Simulation summary

compound & space group & system & theory & remark & result & expt. \\
\hline
Ag2Bi2SeSF4 & Amm2 & - & PET-MAD-S 1.6 (machine-learned potential) & - & heat of formation -1.44 eV per atom & - \\
MnFeAuC & P2/m & - & PET-OMat-S (machine-learned potential) & - & S-wave velocity of the polycrystalline material 2.394 km s⁻¹; Debye temperature from elastic constants 351.3 K & - \\
Nb & R-3m & - & vdW-DF3-opt1 & - & volume per atom 17.6 A^3/atom & Nb (Im-3m): volume 18.56 Å³/atom (diffraction) \\
MgZn₇O₈ & P3m1 & -1.5% isotropic strain within the (0001) plane & DD-r²SCANH & - & calculated bandgap 3.81 eV & - \\
L21 FeCo₂Ge & - & uniaxial strain ∥ [110]: +2.4%, transverse dimensions constant & DFT (PBEsol) & - & near-Fermi-level density of states (DOS, window half-width ≈ 0.2 eV) 1.120 states/eV per atom; Fermi velocity averaged over the Fermi surface 2.140 10⁵ m/s; DOS spin polarization near E_F -66.07 %; maximum atom-resolved spin moment 2.833 Bohr magnetons; strain-induced change in total energy 6.413 meV atom⁻¹; uniaxial tensile stress (negative in compression) 7.588 GPa & - \\
ZrCu₂Ni₂Ga & Imm2 & +0.5% isotropic strain within the (001) plane & r2SCAN meta-GGA & - & d_max from Ga to its first coordination shell 2.998 Å; strain perpendicular to the (001) plane -0.615 % & - \\
VFeF₆ & R-3 & - & DFT (PBEsol) & - & near-Fermi-level density of states (DOS, window half-width ≈ 0.2 eV) 0.615 states/eV per atom; DOS spin polarization near E_F -100 %; Hill shear modulus 26.99 GPa; VRH Young's modulus 49.50 GPa; elastic stiffness coefficient c11 49.50 GPa; elastic stiffness coefficient c12 -28.34 GPa & - \\
Zr₂CoSi₂ & C2/m & uniaxial strain ε = -0.8% along [010] & PET-MAD-S 1.6 (machine-learned potential) & - & lowest ω_opt(Γ) (< 0 if imaginary) 121.0 cm-1 & - \\
Ta2CrIr & P4/mmm & -1.2% biaxial strain in the (001) plane & r²SCAN-L & - & near-Fermi-level density of states (DOS, window half-width ≈ 0.2 eV) 0.676 states/eV per atom; Fermi velocity averaged over the Fermi surface 3.668 10⁵ m/s; strain-induced change in total energy 3.263 meV atom⁻¹; ⟨σ_∥⟩ (tension positive) -2.475 GPa & - \\
Sc₂CoAg & P4/mmm & under 6 GPa pressure & DFT-LDA & - & near-Fermi-level density of states (DOS, window half-width ≈ 0.2 eV) 0.775 states/eV per atom; Fermi velocity averaged over the Fermi surface 3.794 10⁵ m/s; DOS spin polarization near E_F -0.23 %; maximum atom-resolved spin moment 0.278 Bohr magnetons & - \\
LaHf₂Ni & P4/mmm & - & DFT (PBEsol) & - & heat of formation -0.06 eV per atom & - \\
AgGaTe₂ & R3m & - & r2SCAN meta-GGA & without LO-TO splitting & top zone-centre optical mode 219 cm-1 & - \\